Simulation summary

Within LDA, InAl$_4$N$_2$P$_3$ (space group R3m, no. 160) is found to have a formation energy per atom of -0.6 eV/atom.
HfVCN (space group P$\bar{6}$m2, no. 187) was studied in PBEsol, where its formation energy per atom equals -1.0 eV/atom.
Sc2OS2 (space group Cmc21) was studied in rVV10, where its formation energy per atom equals -2.6 eV/atom.
Within r2SCAN, In3AsN2 (space group Cmc21) is found to have a formation energy per atom of -0.1 eV/atom.
La2SnSe (space group P4/mmm) was studied in r²SCAN+SOC, where its formation energy per atom equals -1.6 eV/atom.
NbW$_3$Ti$_2$C$_3$ (space group P3m1, no. 156) was studied in WC (remark: doubtful: it includes the strain energy of another functional's geometry), where its formation energy per atom equals -0.4 eV/atom.
Within LDA, YLaRu$_2$Sn$_2$ (space group P4mm, no. 99) is found to have a formation energy per atom of -0.6 eV/atom.
Ta2MoPd (space group P4/mmm) was studied in PBEsol, where its formation energy per atom equals -0.2 eV/atom.
BaMgIn$_2$ (space group Fm$\bar{3}$m, no. 225) was studied in HSE06, where its formation energy per atom equals -0.3 eV/atom.
Within PBEsol, HfNi (space group P4/nmm, no. 129) is found to have a formation energy per atom of -0.3 eV/atom. Measurements on HfNi (Cmcm) find a formation enthalpy of -96.7 kJ/mol (by direct synthesis calorimetry).
Zr$_3$CuZn$_2$ (space group P4mm, no. 99) was studied in r2SCAN, where its formation energy per atom equals -0.2 eV/atom.
BaBiBO$_4$ (space group C2/m, no. 12) was studied in SevenNet-l3i5 (machine-learned potential), where its formation energy per atom equals -2.2 eV/atom.
Within optB86b-vdW, Mn$_2$GeSe$_4$ (space group Cmmm, no. 65) (remark: not the ground state; doubtful: it includes the strain energy of another functional's geometry) is found to have a formation energy per atom of -0.3 eV/atom.
Within PBEsol, MgHg$_2$SSe$_2$ (space group P3m1, no. 156) is found to have a formation energy per atom of -0.5 eV/atom.
I$_8$BrCl$_3$ (space group P1, no. 1) was studied in HSE06+D3(BJ), where its formation energy per atom equals -0.4 eV/atom.
Within LAK, YNiLiSi$_2$ (space group I$\bar{4}$m2, no. 119) is found to have a formation energy per atom of -0.6 eV/atom.